At the DFT-HSE06 level, monoclinic V3Se2S2 (space group C2/m) shows a calculated E_gap of 0.63 eV.
At the DFT-HSE06 level, trigonal MgYRbBr6 (space group P-31c) shows a calculated E_gap of 5.57 eV.
At the DFT-r2SCAN level, hexagonal In3RhNi2Mg3 (space group P-62m) shows a calculated E_gap of 0.00 eV.
At the DFT-HSE06 level, tetragonal C29H32N4O4 (space group I-4) shows a calculated E_gap of 4.15 eV.
According to DFT-HSE06, rhombohedral InZnP (space group R-3m) has a calculated E_gap of 0.00 eV.
According to DFT-HSE06, Ca3AsN (space group Pnma) has a calculated E_gap of 1.70 eV.
According to r2SCAN+rVV10, Sr2SiSe4 (space group Ama2) has a calculated E_gap of 2.91 eV.
At the DFT-HSE06 level, monoclinic TiRb3Br7 (space group Cm) shows a calculated E_gap of 2.60 eV.
According to DFT-HSE06, orthorhombic PuAgRbTe3 (space group Cmcm) (remark: HSE06 closes the semilocal gap, though in our runs on magnetic salts it nearly always widened so narrow a gap, so its electrons may have settled in another state) has a calculated E_gap of 0.00 eV.
At the DFT-HSE06 level, monoclinic ZnSr2SbP (space group P21/m) shows a calculated E_gap of 0.99 eV.
According to DFT-HSE06, tetragonal SnYSe (space group I4/mmm) has a calculated E_gap of 0.00 eV.
According to DFT-HSE06, tetragonal CuNi2Co (space group P4/mmm) has a calculated E_gap of 0.00 eV.
According to DFT-HSE06, hexagonal indium mononitride has a calculated E_gap of 0.67 eV. In the lab, it shows a band gap of 0.7 eV (300 K, direct).
According to DFT-r2SCAN, orthorhombic Ta2InF11 (space group Ibam) has a calculated E_gap of 3.29 eV.
At the DFT-HSE06 level, rhombohedral In2CuRbBr8 (space group R-3) shows a calculated E_gap of 2.56 eV.
According to DFT-HSE06, tetragonal Pa2CrCdO8 (space group I-4) has a calculated E_gap of 3.39 eV.
According to DFT-r2SCAN, orthorhombic ZnCuV (space group Cmme) has a calculated E_gap of 0.00 eV.
According to DFT-r2SCAN, orthorhombic GaAg2S3 (space group Imm2) has a calculated E_gap of 0.00 eV.
According to r2SCAN+rVV10, triclinic C4H6ON2S2 (space group P-1) has a calculated E_gap of 2.99 eV.
According to DFT-HSE06, orthorhombic PbTl4I6 (space group Pbam) has a calculated E_gap of 2.81 eV. Experimentally, it has a band gap of 2.35 eV (295 K, optical absorption edge).
According to DFT-HSE06, monoclinic PaKRb2O4 (space group P2/m) has a calculated E_gap of 4.30 eV.
According to DFT-HSE06, RbCuPaSe3 (space group Cmcm) has a calculated E_gap of 2.11 eV.
According to DFT-r2SCAN, hexagonal BiGa3 (space group P63/mmc) has a calculated E_gap of 0.00 eV.
According to DFT-HSE06, monoclinic GeSeS (space group P21/c) has a calculated E_gap of 2.61 eV.